Simulation summary

According to DFT (r2SCAN), Ga6AlPSb6 (Imm2) (-3% biaxial strain in the (001) plane, other dimensions held) has a hole eff. mass (directional harmonic avg.) of 0.181 m_e, an E_strain of 22.10 meV/atom and a ⟨σ_∥⟩ (tension positive) of -4.599 GPa. According to PET-OMat-S (machine-learned potential), AgNi4Ca2P3 (P-4m2, tetragonal) has an enthalpy of formation of -0.6 eV/atom. At the r2SCAN+D3(BJ) level, TaSn3SSe7 (P3m1) (+1% biaxial strain in the (0001) plane, other dimensions held) shows a mean NN distance of 2.667 Å, a minimum distance from Se to its nearest neighbors of 2.645 Å and a maximum first-shell Se–neighbour separation r_max of 2.696 Å. According to hybrid DFT (HSE06), Rh8HfCd3 (P3m1, trigonal) has a volume of 16 Å^3/atom. At the HSE06+D3 level, C6H4BBrO2 (C2/c, monoclinic) shows a unit cell dimension a of 10.69 Å, a cell length b of 10.10 Å, a unit-cell edge length c of 7.296 Å, a theoretical density of 1.933 g cm⁻³, a mean NN distance of 1.244 Å and a lattice angle β of the conventional cell of 119.8 deg. As measured, it has a = 10.725, b = 10.068, c = 7.208 Å (120 K, X-ray diffraction, on the paper's own axes). At the MACE-MPA-0 (machine-learned potential) level, YK2AsO4 (P2/m, monoclinic) shows an enthalpy of formation of -2.0 eV/atom. At the MACE-MPA-0 (machine-learned potential) level, Cd2GeO4 (I4/mmm) (remark: without LO-TO splitting) shows a highest-frequency Γ mode without LO–TO splitting of 661 cm⁻¹. At the DFT (r2SCAN) level, Ba6Ni5Se15 (R32) shows a volume of 26 Å^3/atom. At the r2SCAN+D3(BJ) level, SbSeBr (P3m1) shows a volume of 30 Å^3/atom. According to hybrid DFT (HSE06), MoCs2I3Br3 (P-3m1, trigonal) (+2% isotropic strain within the (0001) plane) has a max. atomic spin moment m_s of 1.807 μB. According to SevenNet-0 (machine-learned potential), MgTaAg6 (P4/mmm) has a volume of 18 Å^3/atom. At the hybrid DFT (HSE06) level, BaTiO3 (Amm2) (+3.6% shear strain between [001] and [010]) shows a calculated energy gap of 3.7 eV. In the lab, unstrained BaTiO3 (perovskite, P4mm) shows a band gap of 3.3 eV (approximate). According to DFT (r2SCAN), AlGa4In3As8 (Pm, monoclinic) (+2% isotropic strain within the (010) plane) has a maximum first-shell In–neighbour separation r_max of 2.677 Å and a strain along the (010) plane normal of -1.121 %. At the rev-vdW-DF2 level, HfSSe (C2/m, monoclinic) (at 1.5 GPa) shows a hole eff. mass (directional harmonic avg.) of 0.438 m_e. At the DFT (r2SCAN) level, MgAg2MoSe4 (I-4) (remark: not the ground state) shows a net spin moment of 0.2 μB/atom. At the DFT (r2SCAN) level, Cs2N3Br (P4/mbm) shows an enthalpy of formation of -0.9 eV/atom.